First-principles data

Calculations on Be(N3)Cl (space group C2/m, no. 12) with r²SCAN+rVV10 yield a minimum optical vibrational frequency of 67 cm^-1, a maximum phonon frequency ω_max at Γ (with NAC) of 2423 cm^-1, a combined spectral width of the hyperbolic regions of 415 cm^-1 and a lowest IR-active phonon frequency of 342 cm^-1.
With r²SCAN+U, we obtain for Li3CrF4 (space group P4/mmm, no. 123) a calculated band gap of 0.0 eV.
With r²SCAN+rVV10, averaged at 300 K, we obtain for Tl3SeI (space group R-3, no. 148) a direction-averaged hole mass of 0.44 m_e.
With PET-MAD, anharmonic (SCPH), on a structure that the potential relaxed and DFT didn't, we obtain for GeB5O7F3 (space group Cc, no. 9) (temperature: 300) a σ^A (300 K, SCPH, MLIP, no zero-point motion) of 0.22.
Calculations on Sc2PdPt (space group P4/mmm, no. 123) with r2SCAN meta-GGA yield a volumetric mass density of 9.13 g cm⁻³, an E_hull (compound itself excluded from the hull) of 20 meV/atom, a cohesive energy of 5.57 eV per atom and a density of states at the Fermi level of 0.57 per eV per atom.
Calculations on LiAsF6 (space group Fm-3m) with HSE06 hybrid DFT yield a calculated minimum direct band gap of 8.06 eV.
With r2SCAN meta-GGA, we obtain for Zr2TiGeO8 (space group I-4, no. 82) (remark: without LO-TO splitting) a highest phonon wavenumber at q = 0 (without LO–TO splitting) of 789 cm^-1.
Calculations on NaIn(CO3)2 (space group R-3, no. 148) with DD-r²SCANH with spin-orbit coupling yield an E_g^dir − E_g (DD-r2SCANH) of 0.89 eV.
With r²SCAN+rVV10, we obtain for CaB3C3 (space group P-62m, no. 189) an average volume per atom of 12 Å³/atom.
Calculations on half-Heusler MgCuSn with r2SCAN meta-GGA yield a formation energy from the elements of -0.2 eV per atom.
Measurements on CuGaTe2 (I-42d) find a density of 5.99 g/cm³ (chalcopyrite) and a cohesive energy of 3.239 eV per atom (heat of atomization). With r²SCAN+rVV10, we obtain for chalcopyrite CuGaTe2 a volumetric mass density of 5.99 g cm⁻³, an E_hull (compound itself excluded from the hull) of -33 meV/atom and a cohesive energy of 3.36 eV per atom.
Calculations on 1T-TiSeS with r²SCAN+rVV10 yield a formation energy from the elements of -1.4 eV per atom.
Calculations on BaLa2PtO5 (space group P4/mbm, no. 127) (element: Ba) with r²SCAN, harmonic yield a r2SCAN rms vibrational amplitude of Ba per Cartesian direction at 298 K of 0.103 Å.
Calculations on Lu2Rh (space group I4/mmm, no. 139) with r2SCAN meta-GGA yield an average volume per atom of 23 Å³/atom.
Calculations on Cs2ScInI6 (space group P-3m1) with r²SCAN+rVV10 yield a formation energy from the elements of -1.4 eV per atom.
Calculations on Zr2MoTc (space group Fm-3m, no. 225) with r2SCAN meta-GGA yield a logarithmic average phonon frequency ω_log in r2SCAN of 13.8 meV, a London magnetic penetration depth of the defect-free crystal from r2SCAN of 35 nm, a r2SCAN superconducting coherence length in the clean limit of 64 nm, a r2SCAN superconducting gap anisotropy on the Fermi surface of 27 %, a λ_ep⟨(ħω)²⟩ with the r²SCAN functional of 228 meV² and a defect-free depairing current density j_dp of 130 MA/cm².
With r2SCAN meta-GGA, we obtain for Li10Sc3TeBr17 (space group P1, no. 1) an optical permittivity ε_opt of 3.58, a minimum optical vibrational frequency of 44 cm^-1, a maximum phonon frequency ω_max at Γ (with NAC) of 339 cm^-1, a highest principal index of refraction of 1.92 and a maximum principal-axis Born charge Z* for Sc of 4.21 e.
With DFT (PBEsol), we obtain for RuOsAu3Al3 (space group P4mm, no. 99) a formation energy from the elements of -0.4 eV per atom.
Calculations on InGaS3 (space group Ama2, no. 40) with r²SCAN+rVV10 yield an electron density-of-states effective mass of 0.32 m_e, a minimum directional electron effective mass of 0.30 m_e, a heaviest principal electron mass of 0.39 m_e, a CB to CB+1 separation ΔE at the CBM k-point of 0.75 eV, a m*_DOS,h of 1.78 m_e and a minimum eigenvalue of the hole effective-mass tensor of 0.60 m_e.
With r2SCAN meta-GGA, we obtain for NaPdH (space group P4/mmm) a volumetric mass density of 5.80 g cm⁻³, an E_hull (compound itself excluded from the hull) of 58 meV/atom, a cohesive energy of 2.72 eV per atom and a density of states at the Fermi level of 0.13 per eV per atom.
Calculations on BaSrNb2O6 (space group Fm-3m, no. 225) (pH: 7) with a Pourbaix diagram (r²SCAN, with tabulated energies of ions and oxides) yield a Pourbaix decomposition energy at pH 7 and 1.23 V of 0.46 eV per atom, a dissolved plus gaseous atom fraction on an O- and H-free basis (pH = 7, E = 1.23 V) of 38 % and a volume of oxygen-bearing solid decomposition products relative to the original volume at 1.23 V and pH 7 of 0.8.
Calculations on cubic Na3PSe4 (space group I-43m) with DD-r²SCANH with spin-orbit coupling yield an E_g^dir − E_g (DD-r2SCANH) of 0.00 eV.
Calculations on TlCrGeS4 (space group Pm, no. 6) with r2SCAN meta-GGA yield a hole effective mass in the heaviest direction of 6.20 m_e, an energy separation between the highest and second-highest valence bands at the VBM k-point of 0.21 eV, a closest approach in energy of the next band to the lowest conduction band in the vicinity of the CBM of 0.88 eV and a minimum splitting between the top two valence bands near the VBM of 0.05 eV.
With HSE06 hybrid DFT, we obtain for LiCaCl3 (space group R-3c, no. 167) a calculated band gap of 7.0 eV.
With DD-r²SCANH with spin-orbit coupling, we obtain for Hg3Po2Cl2 (space group I213, no. 199) an E_g^dir − E_g (DD-r2SCANH) of 0.00 eV.
Calculations on AlCrO3 (space group R3c, no. 161) with time-dependent r²SCAN yield an energy of the dominant peak in the electron energy-loss spectrum from time-dependent DFT of 25.8 eV.
Calculations on BaHBr (space group P4/nmm) with DFT-LDA yield a TDDFT absorption depth at 30.4 nm of 68.1 nm, a TDDFT absorption depth at 58.4 nm of 7.7 nm, a TDDFT reflectance at 30.4 nm of 0.57 %, a TDDFT reflectance at 58.4 nm of 13.0 % and an absorption length ratio L_abs(30.4 nm)/L_abs(58.4 nm) of 8.9.
Calculations on ScIrSi2 (space group Pnma, no. 62) with DFT (PBEsol) yield an ω_ln of 23.9 meV and a λ⟨ω²⟩ of 153 meV².
Calculations on ScTiTaO6 (space group P21/c) with HSE06 hybrid DFT yield a calculated minimum direct band gap of 5.02 eV and a calculated band-gap energy (incl. SOC) of 5.00 eV.
Calculations on HfZrBI2 (space group P3m1, no. 156) with optB86b-vdW yield a volumetric mass density of 7.54 g cm⁻³ and a density of states at the Fermi level of 0.30 per eV per atom.
With r²SCAN+rVV10, we obtain for InI (space group Cmcm, no. 63) a minimum optical vibrational frequency of 20 cm^-1 and a maximum phonon frequency ω_max at Γ (with NAC) of 110 cm^-1.
With r²SCAN+D4, we obtain for WO2I2 (space group Imm2, no. 44) an average volume per atom of 25 Å³/atom.